monoclinic Ti₂Sc₂O₇ (space group C2/m, monoclinic) was studied in r2SCANh (remark: without LO-TO splitting), where its ω_max(Γ) equals 900 cm⁻¹.
Within isotropic Eliashberg theory in r2SCAN, tetragonal Ti₃Si₂ (space group P4/mbm, tetragonal) is found to have an isotropic Eliashberg Tc of 0.0 K.
In experiments on MoZnSr2O6 (I4/m), the volume is 12.46 Å³/atom (diffraction). Within DFT (r2SCAN), monoclinic MoZnSr₂O₆ (space group P2₁/c, monoclinic) is found to have a volume of 12 Å³/atom.
PbGeSe2 (space group Pm) was studied in r2SCAN+rVV10, where its compression modulus equals 39 GPa.
Within Boltzmann equation in r2SCAN+U, orthorhombic V₃ZnO₈ (space group Iba2, orthorhombic) is found to have a κC/(κP + κC) at T = 300 K (r2SCAN+U phonon BTE) of 32.87 % and a mean relative phonon linewidth at 300 K (r2SCAN+U) of 2.8 %.
Within DFT (r2SCAN), CoNi2 (space group Immm) is found to have a compression modulus of 223 GPa.
orthorhombic AlAgO₂ was studied in DFT (r2SCAN), where its heat of formation equals -2.1 eV/atom.
Within r2SCAN, quasi-harmonic to first order, orthorhombic ReY₂C₂ (space group Pnma, orthorhombic) is found to have a direction-averaged linear expansion coefficient αL(300 K) computed with the r2SCAN functional of 6.5 ppm/°C, an average linear thermal expansion coefficient from 300 to 1000 K calculated with r2SCAN of 7.4 ppm/°C, a mode-averaged Grüneisen parameter at 300 K calculated with the r²SCAN functional of 1.23 and a constant-volume thermal pressure coefficient at 300 K from the r2SCAN functional of 2.47 MPa/K.
BaCe(PO4)2 (space group C2/m) was studied in DFT (r2SCAN), where its calculated density equals 4.12 g cm⁻³, its energy relative to competing phases equals 48 meV/atom and its cohesive energy equals 5.99 eV/atom.
monoclinic Mn₃Ca₂O₈ (space group C2/m, monoclinic) was studied in r2SCAN+U, from the elastic constants, where its longitudinal elastic wave velocity of the polycrystalline aggregate equals 7.47 km s⁻¹, its polycrystalline shear wave velocity vs equals 3.96 km s⁻¹ and its ΘD (elastic) equals 579 K.
Within r2SCAN0, cubic TiBaO₃ (space group Pm-3m, cubic) is found to have a net magnetization of 0.0 μB/atom.
tetragonal Fe₈Sr₈O₂₃ was studied in PBEsol+DMFT at 600 K with no U on the anions, where its DMFT luminous transmittance of a 10 nm thick metallic film equals 59 %, its DMFT optical spectral weight below 0.5 eV relative to band theory equals 14 %, its DMFT solar absorptance of a flat metal surface equals 72 %, its DMFT absorption coefficient at 633 nm equals 19.8 per μm, its DMFT reflectance at 633 nm equals 22 % and its Eg (paramagnetic, DMFT optics) equals 0.0 eV.
The (110) surface of In5As3S3 (space group Pmm2) was studied in r2SCAN+rVV10, where its surface energy γ equals 0.7 J m-2.
monoclinic GaZnCuTe₃ (space group Cm, monoclinic) was studied in r2SCAN+rVV10, where its G equals 27 GPa and its Young's modulus of elasticity equals 69 GPa.
cubic Rh (space group Pm-3m, cubic) was studied in DFT (r2SCAN), where its heat of formation equals 0.8 eV/atom.
perovskite VErO₃ was studied in r2SCAN+U, where its volume equals 11 Å³/atom.